{"compound": "H8 Li2 Ti1 Zn1", "space_group": "No. 2", "system": "external pressure of 5 GPa", "method": "LAK", "calculated lowest direct band-gap energy E_dir [eV]": 1.604}
{"compound": "Al1 Cd2 In1 O5", "space_group": "No. 194", "method": "HSE06@PBE", "calculated lowest direct band-gap energy E_dir [eV]": 1.930}
{"compound": "ordered Ge1.5Si1.5N4", "space_group": "No. 174", "system": "uniaxial strain ∥ [0001]: +3%, transverse dimensions constant", "method": "PBE0@PBE", "calculated lowest direct band-gap energy E_dir [eV]": 5.214}
{"compound": "HgZn7Te8", "space_group": "Pm", "system": "+3% biaxial strain in the (010) plane", "method": "PBE0@PBE", "calculated lowest direct band-gap energy E_dir [eV]": 1.940}
{"compound": "ordered In0.5Al0.5P0.25As0.75", "space_group": "No. 25", "method": "DFT-HSE06", "calculated lowest direct band-gap energy E_dir [eV]": 1.624}
{"compound": "S4 Sn1 Zr1", "system": "two-dimensional crystal", "method": "RPBE", "calculated lowest direct band-gap energy E_dir [eV]": 0.947}
{"compound": "Hf1 O9 Sr3 Ti2", "space_group": "No. 123", "system": "external pressure of 12 GPa", "method": "r²SCAN0", "calculated lowest direct band-gap energy E_dir [eV]": 4.703}
{"compound": "K2BrI", "space_group": "P4/mmm", "method": "DFT (LDA)", "calculated lowest direct band-gap energy E_dir [eV]": 2.993}
{"compound": "NaZn2BO3F2", "space_group": "C2", "system": "at 5 GPa", "method": "HSE06@PBE", "calculated lowest direct band-gap energy E_dir [eV]": 6.037}
{"compound": "wurtzite AlSb", "space_group": "No. 186", "lab value": "AlSb (F-43m): smallest direct gap 2.22 eV (single crystal, 300 K, p-type, electroreflectance)", "method": "revPBE", "calculated lowest direct band-gap energy E_dir [eV]": 0.957}
{"compound": "wurtzite ZnTe", "space_group": "No. 186", "lab value": "ZnTe (P63mc): band gap 2.3 eV (nanostructure, micro-photoluminescence of single nanowires at room temperature)", "method": "DFT-HSE06", "calculated lowest direct band-gap energy E_dir [eV]": 1.768}
{"compound": "rhombohedral BaTiO3", "lab value": "BaTiO3 (tetragonal, P4mm): smallest direct gap 3.05 eV (single crystal, 298 K, from k^2 extrapolation, optical absorption edge)", "method": "GW (G0W0@PBE)", "calculated lowest direct band-gap energy E_dir [eV]": 4.229}
{"compound": "ordered Mg0.5Cd0.5Se", "space_group": "No. 160", "method": "DFT-PBE", "calculated lowest direct band-gap energy E_dir [eV]": 1.269}
{"compound": "Pb2SnZrO6", "space_group": "Fm-3m", "method": "DFT-PBE", "calculated lowest direct band-gap energy E_dir [eV]": 2.474}
{"compound": "rock-salt CsCl", "system": "[111] axis strained uniaxially by -0.5%", "lab value": "unstrained CsCl (Pm-3m): band gap 8.2 eV", "method": "GW (G0W0@PBE)", "calculated lowest direct band-gap energy E_dir [eV]": 7.655}
{"compound": "Bi1 Sb1 Se1 Te2", "space_group": "No. 8", "system": "under biaxial strain of +4.5% in the (001) plane, other dimensions fixed", "method": "HSE06@PBE", "calculated lowest direct band-gap energy E_dir [eV]": 0.760}